First-principles data

V3NiO8 [Cm]
functional: MACE-MPA-0 (machine-learned potential)
cell volume per atom: 12 A^3/atom

Sr3HfTiO7 [I4mm, tetragonal], +1.5% (110) biaxial strain
functional: SevenNet-0 (machine-learned potential)
energy relative to the unstrained structure: 4.796 meV atom⁻¹
mean biaxial stress (tension positive): 3.544 GPa

GdZnSi [P-6m2, hexagonal]
functional: GGA-PBEsol
cell volume per atom: 19 A^3/atom

CdAl2Te4 [P-42m, tetragonal]
functional: r²SCAN
theoretical direct band gap: 1.969 eV

Au2Al2SeS3 [C2, monoclinic]
functional: r²SCAN
m_e*: 0.35 m_0

Rb2ZnGeSe4 [P42/mcm, tetragonal]
functional: PET-OMAD-S (machine-learned potential)
E_f: -0.7 eV atom⁻¹

MoWPt4Si6 [Pm, monoclinic], -3% (001) biaxial strain
functional: PET-OMAD-S (machine-learned potential)
cell volume per atom: 14 A^3/atom

ScOs2Ge2 [I4/mmm, tetragonal]
functional: MACE-MPA-0 (machine-learned potential)
E_f: -0.3 eV atom⁻¹

BaNiGe2 [Cmcm, orthorhombic]
functional: LDA
cell volume per atom: 20 A^3/atom

In3GaPAs3 [P3m1], -0.75% biaxial strain in the (0001) plane
functional: HSE
theoretical direct band gap: 0.618 eV

chalcopyrite ZnGeAs2 [I-42d], at 0.5 GPa
functional: r²SCAN
cell volume per atom: 22 A^3/atom
observed: ZnGeAs2 (I-42d) at ambient pressure: volume = 22.40 Å³/atom (diffraction)

Na2InAlSe4 [I-4, tetragonal]
functional: AM05
bulk modulus B_0: 25 GPa